B₂NP (P3m1) (+0.5% [11̄00] uniaxial strain) was studied in DFT (LDA) (remark: without LO-TO splitting), where its highest zone-center phonon equals 1010 cm⁻¹. V₂CN (P3̄m1) (-2% [0001] uniaxial strain) was studied in DFT-PBEsol, where its lattice constant a equals 2.792 Å, its lattice constant c equals 10.28 Å, its density equals 6.124 g/cm³, its mean distance to the nearest neighbour equals 2.058 Å, its shortest distance from V to its first shell of neighbours equals 2.049 Å and its longest distance from V to its first shell of neighbours equals 2.068 Å. SnGe (F-43m) (at 6 GPa) was studied in DFT (LDA), where its enthalpy relative to the Pmma structure equals -28.61 meV/atom. Experiment gives GeTe (Fm-3m) at ambient pressure a volume of 26.81 Å³/atom (diffraction). rock-salt GeTe (Fm-3m) (at 2 GPa) was studied in MACE-MPA-0 (machine-learned potential), where its volume equals 26.1 Å³ per atom. PtCrTe₄ (P2/m) (at 4 GPa) was studied in rev-vdW-DF2, where its longest distance from Cr to its first shell of neighbours equals 2.674 Å and its change in volume equals -6.309 %. Within AM05, AlScN₂ (R3̄m) is found to have an elastic constant C33 of 503.7 GPa, an elastic constant C44 of 151.8 GPa, a Poisson's ratio (Hill average) of 0.206, a longitudinal speed of sound in a polycrystal of 10.29 km/s, a transverse speed of sound in a polycrystal of 6.260 km/s and an elastic Debye temperature of 962.6 K. MgZn3O4 (Cm) was studied in vdW-DF2, where its formation energy equals -2.09 eV per atom. NbHf₂Se₆ (Immm) was studied in DFT-PBEsol (remark: doubtful: it includes the strain energy of another functional's geometry), where its formation energy equals -0.76 eV per atom. Within hybrid DFT (HSE06), an atomically thin sheet of In₂SeS (+2.4% in-plane biaxial strain) is found to have a calculated smallest direct gap of 2.348 eV. Within DFT (r2SCAN), Ag5CoO4 (Pmn21) is found to have a largest spin moment on one atom of 2.850 μB. Within DFT (r2SCAN), CsCl-type ruthenium monosilicide (Pm3̄m) (-3% [110] uniaxial strain) (remark: without LO-TO splitting) is found to have a highest zone-center phonon of 303 cm⁻¹. Li₄Cl₃Br (C2/m) was studied in GW (G₀W₀@PBE), where its calculated band gap equals 8.09 eV. In experiments on ZnSiO3 (C2/c), the volume is 11.05 Å³/atom (diffraction). zinc metasilicate (ZnSiO₃) (Cm) was studied in DFT-PBE, where its volume equals 10.9 Å³ per atom. Ge2Sc2STe4 (Cm) was studied in SevenNet-l3i5 (machine-learned potential), where its lowest optical phonon at the zone centre (negative if imaginary) equals -143.2 cm⁻¹. Within DFT-PBEsol, In₄ZnCdO₈ (F4̄3m) is found to have a volume of 13.4 Å³ per atom. Pt₅Nd (P6/mmm) was studied in DFT-PBEsol, where its magnetic moment equals 0.52 μB per atom.